Calculated properties

When unstrained Al (Fm-3m) is measured, the density is 2.7 g/cm³ (cast). DFT (PBEsol) predicts that fcc Al ((110) biaxial strain, ε = -0.5%) (remark: doubtful: the k-mesh, or the interpolation on it, may be too coarse) has a density of 2.779 g/cm^3, an average nearest-neighbor distance of 2.824 Å, a minimum first-shell distance around Al of 2.824 Å, a maximum first-shell Al–neighbour separation r<sub>max</sub> of 2.860 Å and a (110) out-of-plane strain of 0.755 %.
In experiments on MgCaC2O6 (R-3), the density is 2.87 g/cm³ (dolomite, from specific gravity) and a = 4.808, c = 16.01 Å (dolomite, 299 K, X-ray diffraction). DFT (PBEsol) predicts that dolomite MgCaC<sub>2</sub>O<sub>6</sub> in R-3 has a density of 2.882 g/cm^3, an average nearest-neighbor distance of 1.480 Å, a lattice parameter along the a axis of 4.818 Å, a unit-cell parameter c of 15.85 Å, a mean interatomic distance between calcium and its 6 nearest neighbouring atoms of 2.369 Å and a mean interatomic distance between magnesium and its 6 nearest neighbouring atoms of 2.080 Å.
DFT (PBEsol) predicts that In4SbP3 in P-43m has a density of 5.074 g/cm^3, an average nearest-neighbor distance of 2.597 Å, a lattice parameter along the a axis of 6.042 Å, a mean interatomic distance between phosphorus and its 4 nearest neighbouring atoms of 2.577 Å and a mean interatomic distance between antimony and its 4 nearest neighbouring atoms of 2.743 Å.
DFT (PBEsol) predicts that Al<sub>4</sub>RhNi<sub>3</sub> in Im-3m has a density of 6.589 g/cm^3, an average nearest-neighbor distance of 2.511 Å, a lattice parameter along the a axis of 5.799 Å, a mean interatomic distance between nickel and its 8 nearest neighbouring atoms of 2.511 Å and a mean interatomic distance between rhodium and its 8 nearest neighbouring atoms of 2.511 Å.
DFT (r2SCAN) predicts that SnIn<sub>2</sub>Au in P-6m2 has a density of 9.167 g/cm^3, an average nearest-neighbor distance of 2.942 Å, a lattice parameter along the a axis of 3.567 Å, a unit-cell parameter c of 8.964 Å and an avg. NN distance at the In site (12 neighbors) of 3.309 Å.
Experimentally, Rh2CaP2 (I4/mmm) has a = 4.018, c = 9.655 Å (ThCr2Si2-type collapsed tetragonal, single crystal, X-ray diffraction). DFT (PBEsol) predicts that Rh<sub>2</sub>CaP<sub>2</sub> in I4/mmm has a density of 6.684 g/cm^3, an average nearest-neighbor distance of 2.450 Å, a lattice parameter along the a axis of 3.981 Å, a unit-cell parameter c of 9.652 Å and an avg. NN distance at the Ca site (20 neighbors) of 3.232 Å.
DFT (PBEsol) gives ordered Al<sub>0.25</sub>Ga<sub>0.75</sub>P in P-43m a density of 3.702 g/cm^3, an average nearest-neighbor distance of 2.358 Å, a lattice parameter along the a axis of 5.446 Å, a mean interatomic distance between gallium and its 4 nearest neighbouring atoms of 2.357 Å and a mean interatomic distance between aluminum and its 4 nearest neighbouring atoms of 2.361 Å.
DFT (PBEsol) gives Cd<sub>2</sub>SrSi<sub>2</sub> in I4/mmm a density of 5.582 g/cm^3, an average nearest-neighbor distance of 2.710 Å, a lattice parameter along the a axis of 4.507 Å, a unit-cell parameter c of 10.80 Å and an avg. NN distance at the Si site (5 neighbors) of 2.646 Å.
Experiment gives Si (P63/mmc) a = 3.8, c = 6.28 Å (δ, hP4, metastable, decompressed from β-Si). Experiment gives Si (cubic, Fd-3m) a density of 2.33 g/cm³ (298 K). DFT (PBEsol) predicts that hexagonal diamond Si in P63/mmc has a density of 2.325 g/cm^3, an average nearest-neighbor distance of 2.349 Å, a lattice parameter along the a axis of 3.827 Å, a unit-cell parameter c of 6.326 Å and an avg. NN distance at the Si site (4 neighbors) of 2.353 Å.
DFT (PBEsol) predicts that Al<sub>2</sub>AgLa in P4/nmm has a density of 5.934 g/cm^3, an average nearest-neighbor distance of 2.993 Å, a lattice parameter along the a axis of 4.954 Å, a unit-cell parameter c of 6.859 Å and a mean first-shell distance ⟨R⟩ for the Al site of 3.007 Å.
DFT (PBEsol) predicts that RhPd in P4/mmm has a density of 12.41 g/cm^3, an average nearest-neighbor distance of 2.702 Å, a mean interatomic distance between palladium and its 12 nearest neighbouring atoms of 2.706 Å and a mean interatomic distance between rhodium and its 12 nearest neighbouring atoms of 2.706 Å.
As measured, unstrained V (Im-3m) has a density of 6120 kg/m³, or 6.12 g/cm³ (323 K). DFT (PBEsol) predicts that V in Im-3m (-1% biaxial strain in the (001) plane) has a density of 6.585 g/cm^3, an average nearest-neighbor distance of 2.556 Å, a minimum first-shell distance around V of 2.556 Å, a maximum first-shell V–neighbour separation r<sub>max</sub> of 2.556 Å and a (001) out-of-plane strain of 1.147 %.
DFT (PBEsol) predicts that ordered AlSb<sub>0.5</sub>As<sub>0.5</sub> in P-4m2 has a density of 4.002 g/cm^3, an average nearest-neighbor distance of 2.534 Å, a mean interatomic distance between arsenic and its 4 nearest neighbouring atoms of 2.501 Å and a mean interatomic distance between antimony and its 4 nearest neighbouring atoms of 2.633 Å.
DFT (PBEsol) predicts that MoAlC<sub>2</sub> in P-6m2 has a density of 5.364 g/cm^3, an average nearest-neighbor distance of 2.010 Å, a lattice parameter along the a axis of 3.481 Å, a unit-cell parameter c of 4.334 Å and an avg. NN distance at the Mo site (4 neighbors) of 2.049 Å.
DFT (r2SCAN) predicts that Ge3Sn in P-4m2 has a density of 5.420 g/cm^3, an average nearest-neighbor distance of 2.530 Å, a lattice parameter along the a axis of 4.171 Å, a unit-cell parameter c of 5.928 Å and an avg. NN distance at the Sn site (4 neighbors) of 2.620 Å.
When ZrBa2O4 (I4/mmm) is measured, a = 4.205, c = 13.587 Å (diffraction). DFT (PBEsol) gives Ruddlesden-Popper ZrBa<sub>2</sub>O<sub>4</sub> a density of 6.152 g/cm^3, an average nearest-neighbor distance of 2.238 Å, a lattice parameter along the a axis of 4.173 Å, a unit-cell parameter c of 13.32 Å and an avg. NN distance at the Zr site (6 neighbors) of 2.095 Å.